Computed values

Task: estimate the PBE+D3(BJ)+SOC result for zinc-blende InAs [F-43m, #216].
Answer: volume per atom 29 Å3/atom
In experiments on it, the volume is 27.79 Å³/atom (diffraction).